Computed values

Compound  Space group  Theory  Volume per atom [Å³/atom]  measured
BaPdCdGa  R3m  PET-OMAD-S (machine-learned potential)  25.7  -
Nb₃Li₂NaO₆  Cm  DFT-r2SCAN  10.2  -
HfTeS₄  C2/m  r2SCAN+D3(BJ)  23.6  -
B1 RbCl  -  DFT-r2SCAN  36.1  volume 35.60 Å³/atom (diffraction)